DFT results

| compound | symmetry | theory | remark | result | measured |
|---|---|---|---|---|---|
| AgTiHf | P4/nmm, tetragonal | optB88-vdW | doubtful: it includes the strain energy of another functional's geometry | formation energy -0.09 eV per atom | - |
| Ge3SeTe2 | Immm | PBEsol | - | lowest optical phonon at the zone centre (negative if imaginary) -98.80 cm⁻¹ | - |
| W₂S₃O₃ | C2/m, monoclinic | r2SCAN+rVV10 | - | formation energy -1.23 eV per atom | - |
| Al₉Co₂Sr | P6/mmm, hexagonal | r2SCAN+rVV10 | - | calculated band gap 0.00 eV | band gap 0 eV (a metal, no gap) |